Measurements on TiCr2 (P63/mmc) find a bulk modulus of 159 GPa (C14). According to r2SCAN, Reuss's bound at 300 K, C14 Laves phase TiCr$_2$ has a bulk modulus of 206 GPa.

As measured, AlP (F-43m) has a bulk modulus of 95 GPa. According to r2SCAN0, zinc-blende AlP (F-43m) has a bulk modulus of 95 GPa.

Experiment gives NiO (Fm-3m) a bulk modulus of 195 GPa (bunsenite, adiabatic, compression data refitted with Birch-Murnaghan equation). According to rVV10, NiO (Fm-3m) has a bulk modulus of 193 GPa.

In experiments on CuAl2 (I4/mcm), the bulk modulus is 117 GPa (powder, equation of state fit). According to revPBE, θ-CuAl2 (I4/mcm) has a bulk modulus of 96 GPa.

In the lab, BiFeO3 (R3c) shows a bulk modulus of 100 GPa (powder, synchrotron XRD in a diamond anvil cell at room temperature). According to AM05, rhombohedral BiFeO3 (R3c) has a bulk modulus of 106 GPa.

At the optB86b-vdW level, CaPtO3 (Cmcm) shows a bulk modulus of 161 GPa.

Experimentally, TiC (Fm-3m) has a bulk modulus of 241 GPa (single crystal, 298 K). At the PBE+D3 level, rocksalt titanium(IV) carbide (No. 225) shows a bulk modulus of 266 GPa.

When Bi (R-3m) is measured, the bulk modulus is 31.5 GPa (298 K, isothermal). According to r2SCAN+rVV10, Reuss's bound, as under hydrostatic pressure, rhombohedral elemental bismuth has a bulk modulus of 32 GPa.

In the lab, Ba (Im-3m) shows a bulk modulus of 10.5 GPa (isothermal). According to RPA, bcc elemental barium (r²SCAN-relaxed geometry) has a bulk modulus of 10 GPa.

As measured, BaSe (Fm-3m) has a bulk modulus of 41.5 GPa. According to PET-MAD, Reuss's bound at 300 K, on a structure that the potential relaxed and DFT didn't, rocksalt barium monoselenide (No. 225) has a bulk modulus of 38 GPa.

As measured, NiCr2O4 (I41/amd) has a bulk modulus of 183 GPa (powder, 300 K, synchrotron XRD in helium-loaded diamond-anvil cell). According to LDA, cubic nickel(II) chromite (No. 227) has a bulk modulus of 218 GPa.

As measured, Si (Fd-3m) has a bulk modulus of 99 GPa (diamond). According to PBE, elemental silicon has a bulk modulus of 89 GPa.

In experiments on Ta4AlC3 (P63/mmc), the bulk modulus is 260 GPa. At the r2SCAN level, Ta$_4$AlC$_3$ MAX phase shows a bulk modulus of 248 GPa.

Experiment gives Cr2AlC (P63/mmc) a bulk modulus of 138 GPa (sound velocities). According to AM05, chromium aluminium carbide MAX phase (No. 194) has a bulk modulus of 205 GPa.

Experiment gives LaAl2 (Fd-3m) a bulk modulus of 69 GPa. At the SCAN level, C15 lanthanum dialuminide shows a bulk modulus of 70 GPa.

According to LAK, Reuss's bound, as under hydrostatic pressure, PbFeO(BO3) (Pnma) has a bulk modulus of 69 GPa.